1. Na2Cu5Si4O14 (P-1, No. 2): Boltzmann equation in r2SCAN+U wave-like tunneling fraction of the lattice thermal conductivity at 300 K from the Boltzmann transport equation with r2SCAN+U 10.00 %, average phonon linewidth-to-frequency ratio at 300 K from the Boltzmann transport equation with r2SCAN+U 2.00 %
2. Ti2V4O9 (P-3c1, No. 165): Boltzmann equation in r2SCAN+U wave-like tunneling fraction of the lattice thermal conductivity at 300 K from the Boltzmann transport equation with r2SCAN+U 4.09 %, average phonon linewidth-to-frequency ratio at 300 K from the Boltzmann transport equation with r2SCAN+U 1.04 %
3. CaCo2F6 (P-31m, No. 162): Boltzmann equation in r2SCAN+U wave-like tunneling fraction of the lattice thermal conductivity at 300 K from the Boltzmann transport equation with r2SCAN+U 7.16 %, mode-averaged phonon linewidth normalized by frequency at 300 K in r2SCAN with a Hubbard U correction 2.4 %
4. MnAs2O6 (P-31m, No. 162): Boltzmann equation in r2SCAN+U wave-like tunneling fraction of the lattice thermal conductivity at 300 K from the Boltzmann transport equation with r2SCAN+U 1.99 %, average phonon linewidth-to-frequency ratio at 300 K from the Boltzmann transport equation with r2SCAN+U 1.02 %
5. rocksalt CaO (Fm-3m, No. 225): Boltzmann equation in r2SCAN+U wave-like tunneling fraction of the lattice thermal conductivity at 300 K from the Boltzmann transport equation with r2SCAN+U 0.53 %, ratio of maximum to minimum directional lattice thermal conductivity at 300 K from the Boltzmann transport equation with r2SCAN+U 1.00, lattice thermal conductivity κ_l along the lowest-conductivity direction, calculated with r²SCAN+U at 300 K 28.2 W/m·K, average phonon linewidth-to-frequency ratio at 300 K from the Boltzmann transport equation with r2SCAN+U 1.51 %, orientation-averaged phonon thermal conductivity at T = 300 K from r²SCAN+U Boltzmann transport calculations 28.22 W/m·K; vs experiment: thermal conductivity 30 W/(m K) (300 K)
6. delafossite CuFeO2: Boltzmann equation in r2SCAN+U wave-like tunneling fraction of the lattice thermal conductivity at 300 K from the Boltzmann transport equation with r2SCAN+U 1.00 %, average phonon linewidth-to-frequency ratio at 300 K from the Boltzmann transport equation with r2SCAN+U 2.00 %
7. FeTiSbO6 (P42nm, No. 102): Boltzmann equation in r2SCAN+U wave-like tunneling fraction of the lattice thermal conductivity at 300 K from the Boltzmann transport equation with r2SCAN+U 4.19 %, average phonon linewidth-to-frequency ratio at 300 K from the Boltzmann transport equation with r2SCAN+U 1.66 %
8. Sr5Mn5O13 (P4/m, No. 83): Boltzmann equation in r2SCAN+U wave-like tunneling fraction of the lattice thermal conductivity at 300 K from the Boltzmann transport equation with r2SCAN+U 13.90 %, average phonon linewidth-to-frequency ratio at 300 K from the Boltzmann transport equation with r2SCAN+U 2.24 %
9. MgMn4O8 (P-1, No. 2): Boltzmann equation in r2SCAN+U wave-like tunneling fraction of the lattice thermal conductivity at 300 K from the Boltzmann transport equation with r2SCAN+U 3.85 %, mode-averaged phonon linewidth normalized by frequency at 300 K in r2SCAN with a Hubbard U correction 1.5 %
10. LiNbO3-type MnTiO3: Boltzmann equation in r2SCAN+U wave-like tunneling fraction of the lattice thermal conductivity at 300 K from the Boltzmann transport equation with r2SCAN+U 7.31 %, average phonon linewidth-to-frequency ratio at 300 K from the Boltzmann transport equation with r2SCAN+U 2.30 %
11. BaW2O6 (C2/m): Boltzmann equation in r2SCAN+U wave-like tunneling fraction of the lattice thermal conductivity at 300 K from the Boltzmann transport equation with r2SCAN+U 6.11 %, average phonon linewidth-to-frequency ratio at 300 K from the Boltzmann transport equation with r2SCAN+U 2.30 %
12. infinite-layer SrCuO2: Boltzmann equation in r2SCAN+U wave-like tunneling fraction of the lattice thermal conductivity at 300 K from the Boltzmann transport equation with r2SCAN+U 2.61 %, average phonon linewidth-to-frequency ratio at 300 K from the Boltzmann transport equation with r2SCAN+U 2.31 %
13. ZnCo3Fe8O16 (P-4m2): Boltzmann equation in r2SCAN+U wave-like tunneling fraction of the lattice thermal conductivity at 300 K from the Boltzmann transport equation with r2SCAN+U 3.00 %, average phonon linewidth-to-frequency ratio at 300 K from the Boltzmann transport equation with r2SCAN+U 1.80 %
14. BaSrFe4O8 (P-31m): Boltzmann equation in r2SCAN+U wave-like tunneling fraction of the lattice thermal conductivity at 300 K from the Boltzmann transport equation with r2SCAN+U 24.51 %, mode-averaged phonon linewidth normalized by frequency at 300 K in r2SCAN with a Hubbard U correction 5.3 %
15. CaVP2O7 (P-1): Boltzmann equation in r2SCAN+U wave-like tunneling fraction of the lattice thermal conductivity at 300 K from the Boltzmann transport equation with r2SCAN+U 17.03 %, average phonon linewidth-to-frequency ratio at 300 K from the Boltzmann transport equation with r2SCAN+U 2.43 %
16. Ba2NiWO6 (Fm-3m, No. 225): Boltzmann equation in r2SCAN+U wave-like tunneling fraction of the lattice thermal conductivity at 300 K from the Boltzmann transport equation with r2SCAN+U 4.57 %, average phonon linewidth-to-frequency ratio at 300 K from the Boltzmann transport equation with r2SCAN+U 1.36 %
17. BaMn2(PO4)2 (R-3, No. 148): Boltzmann equation in r2SCAN+U wave-like tunneling fraction of the lattice thermal conductivity at 300 K from the Boltzmann transport equation with r2SCAN+U 12.65 %, average phonon linewidth-to-frequency ratio at 300 K from the Boltzmann transport equation with r2SCAN+U 2.73 %
18. CuNiV4O12 (C2): Boltzmann equation in r2SCAN+U wave-like tunneling fraction of the lattice thermal conductivity at 300 K from the Boltzmann transport equation with r2SCAN+U 26.19 %, mode-averaged phonon linewidth normalized by frequency at 300 K in r2SCAN with a Hubbard U correction 4.3 %
19. SrCaMn(PO4)2 (P-1, No. 2): Boltzmann equation in r2SCAN+U wave-like tunneling fraction of the lattice thermal conductivity at 300 K from the Boltzmann transport equation with r2SCAN+U 23.00 %, average phonon linewidth-to-frequency ratio at 300 K from the Boltzmann transport equation with r2SCAN+U 3.30 %
20. Ba2CrNbO6 (P63/mmc, No. 194): Boltzmann equation in r2SCAN+U wave-like tunneling fraction of the lattice thermal conductivity at 300 K from the Boltzmann transport equation with r2SCAN+U 10.18 %, average phonon linewidth-to-frequency ratio at 300 K from the Boltzmann transport equation with r2SCAN+U 1.62 %
21. Co2As2O5 (P-1, No. 2): Boltzmann equation in r2SCAN+U wave-like tunneling fraction of the lattice thermal conductivity at 300 K from the Boltzmann transport equation with r2SCAN+U 18.31 %, average phonon linewidth-to-frequency ratio at 300 K from the Boltzmann transport equation with r2SCAN+U 3.14 %
22. CaCoTi(PO4)3 (R3c, No. 161): Boltzmann equation in r2SCAN+U wave-like tunneling fraction of the lattice thermal conductivity at 300 K from the Boltzmann transport equation with r2SCAN+U 41.06 %, average phonon linewidth-to-frequency ratio at 300 K from the Boltzmann transport equation with r2SCAN+U 3.99 %
23. Cu11O2(AsO4)6 (P-1): Boltzmann equation in r2SCAN+U wave-like tunneling fraction of the lattice thermal conductivity at 300 K from the Boltzmann transport equation with r2SCAN+U 30.98 %, average phonon linewidth-to-frequency ratio at 300 K from the Boltzmann transport equation with r2SCAN+U 3.93 %
24. MgV3O7 (Pnma, No. 62): Boltzmann equation in r2SCAN+U wave-like tunneling fraction of the lattice thermal conductivity at 300 K from the Boltzmann transport equation with r2SCAN+U 28.38 %, average phonon linewidth-to-frequency ratio at 300 K from the Boltzmann transport equation with r2SCAN+U 4.23 %
25. AgCrO4 (P-1, No. 2): Boltzmann equation in r2SCAN+U wave-like tunneling fraction of the lattice thermal conductivity at 300 K from the Boltzmann transport equation with r2SCAN+U 10.94 %, average phonon linewidth-to-frequency ratio at 300 K from the Boltzmann transport equation with r2SCAN+U 3.32 %
26. Na3MoO4 (Pmn21, No. 31): Boltzmann equation in r2SCAN+U+rVV10 wave-like tunneling fraction of the lattice thermal conductivity at 300 K from the Boltzmann transport equation with r2SCAN+U 14.00 %, average phonon linewidth-to-frequency ratio at 300 K from the Boltzmann transport equation with r2SCAN+U 3.90 %
27. MgNi2F6 (P-31m): Boltzmann equation in r2SCAN+U wave-like tunneling fraction of the lattice thermal conductivity at 300 K from the Boltzmann transport equation with r2SCAN+U 3.44 %, average phonon linewidth-to-frequency ratio at 300 K from the Boltzmann transport equation with r2SCAN+U 1.22 %
28. Ca3Fe2Hf2SiO12 (I41/acd, No. 142): Boltzmann equation in r2SCAN+U wave-like tunneling fraction of the lattice thermal conductivity at 300 K from the Boltzmann transport equation with r2SCAN+U 18.23 %, average phonon linewidth-to-frequency ratio at 300 K from the Boltzmann transport equation with r2SCAN+U 1.73 %
29. Cu2Cd3(PO4)4 (P1, No. 1): Boltzmann equation in r2SCAN+U wave-like tunneling fraction of the lattice thermal conductivity at 300 K from the Boltzmann transport equation with r2SCAN+U 15.71 %, ratio of maximum to minimum directional lattice thermal conductivity at 300 K from the Boltzmann transport equation with r2SCAN+U 1.66, lattice thermal conductivity along the least conductive direction at 300 K (BTE, r2SCAN+U) 1.53 W/m·K, average phonon linewidth-to-frequency ratio at 300 K from the Boltzmann transport equation with r2SCAN+U 2.54 %, orientation-averaged phonon thermal conductivity at T = 300 K from r²SCAN+U Boltzmann transport calculations 1.95 W/m·K
30. Fe13O15 (P-1): Boltzmann equation in r2SCAN+U wave-like tunneling fraction of the lattice thermal conductivity at 300 K from the Boltzmann transport equation with r2SCAN+U 19.91 %, average phonon linewidth-to-frequency ratio at 300 K from the Boltzmann transport equation with r2SCAN+U 3.35 %
31. Mn5O8 (C2/m, No. 12): Boltzmann equation in r2SCAN+U wave-like tunneling fraction of the lattice thermal conductivity at 300 K from the Boltzmann transport equation with r2SCAN+U 2.00 %, mode-averaged phonon linewidth normalized by frequency at 300 K in r2SCAN with a Hubbard U correction 1.0 %
32. Li4Fe(As3O9)2·4H2O (P-1, No. 2): Boltzmann equation in r2SCAN+U wave-like tunneling fraction of the lattice thermal conductivity at 300 K from the Boltzmann transport equation with r2SCAN+U 47.22 %, mode-averaged phonon linewidth normalized by frequency at 300 K in r2SCAN with a Hubbard U correction 6.6 %